Calculated properties

* TaVSe5 (No. 107), P = 3 GPa: GGA-PBEsol volume per atom 34 Å3/atom
* K2NaMnF6 (No. 139), (001) biaxial strain, ε = -2.4%: MACE-MPA-0 (machine-learned potential) volume per atom 15 Å3/atom
* MgCuO2 (Cm): MACE-MPA-0 (machine-learned potential) volume per atom 12 Å3/atom
* TaNbN2 (P4/mmm): optB88-vdW volume per atom 11 Å3/atom
* Sn3Si5 (No. 35), [100] axis strained uniaxially by +1%: GGA-PBEsol volume per atom 25 Å3/atom
* BaCaBi2Sb2 (No. 8): GGA-PBE volume per atom 36 Å3/atom
* LaBiAl2O6 (P4/mmm): GGA-PBEsol volume per atom 11 Å3/atom
* SrCoAsO5 (C2): PBE+U volume per atom 15 Å3/atom
* PdNiGeSi (Pm): PET-OMat-S (machine-learned potential) volume per atom 14 Å3/atom
* InSnTe2 (No. 123): r²SCAN volume per atom 31 Å3/atom
* LiMgAs (No. 216): MS2 volume per atom 19 Å3/atom
* K2NaAlAs2 (Ibam): r²SCAN volume per atom 27 Å3/atom
* Rb2ScAgBr6 (No. 225): PET-OMat-S (machine-learned potential) volume per atom 34 Å3/atom
* InGa3TeSe3 (No. 156), (0001) biaxial strain, ε = +1%: PBE+D3(BJ) volume per atom 27 Å3/atom
* AlB3N4 (No. 187): MACE-MPA-0+D3(BJ) (machine-learned potential) volume per atom 11 Å3/atom
* Ba2ZrTiO6 (P4/mmm): GGA-PBE volume per atom 14 Å3/atom
* Ge4SSe3 (Pm), -1% uniaxial strain along [001]: rev-vdW-DF2 volume per atom 23 Å3/atom
* rock-salt calcium sulphide, P = 3 GPa: r²SCAN volume per atom 22 Å3/atom [measured: CaS (Fm-3m) at ambient pressure: volume = 23.03 Å³/atom (diffraction)]
* WC (tungsten monocarbide) (No. 186), (0001) biaxial strain, ε = +2%: r²SCAN volume per atom 13 Å3/atom [measured: unstrained WC (P-6m2): volume = 10.32 Å³/atom (diffraction)]
* CdSnS2 (No. 99): rev-vdW-DF2 volume per atom 24 Å3/atom
* YPtBi (F-43m): GGA-PBE volume per atom 26 Å3/atom
* Ga2Al2BP5 (R3m), -1.5% uniaxial strain along [11-20]: PET-OMat-S+D3(BJ) (machine-learned potential) volume per atom 18 Å3/atom
* AlBN2 (No. 187): LDA volume per atom 12 Å3/atom
* antifluorite lithia, (110) biaxial strain, ε = +1.2%: WC volume per atom 9 Å3/atom [measured: unstrained Li2O (Fm-3m): volume = 8.18 Å³/atom (diffraction)]
* ScMnNi2P2 (No. 31), (001) biaxial strain, ε = +3%: SevenNet-0 (machine-learned potential) volume per atom 13 Å3/atom
* fcc cobalt metal: SevenNet-l3i5 (machine-learned potential) volume per atom 11 Å3/atom [measured: volume = 11.13 Å³/atom (291 K, diffraction)]
* B2 TiRu (No. 221): r²SCAN volume per atom 14 Å3/atom [measured: volume = 14.47 Å³/atom (diffraction)]
* MgZnTe2 (No. 156): MACE-MPA-0 (machine-learned potential) volume per atom 32 Å3/atom
* InGaAlN3 (No. 156): PET-MAD-S 1.6 (machine-learned potential) volume per atom 12 Å3/atom
* Zn2SnGeO6 (No. 146): PET-OMat-S (machine-learned potential) volume per atom 11 Å3/atom
* klockmannite copper monoselenide, [0001] axis strained uniaxially by +1%: PET-OMAD-S (machine-learned potential) volume per atom 20 Å3/atom [measured: unstrained CuSe (P63/mmc): volume = 19.31 Å³/atom (diffraction)]
* Sn3GeSi2N8 (No. 6): PET-OMAD-S (machine-learned potential) volume per atom 13 Å3/atom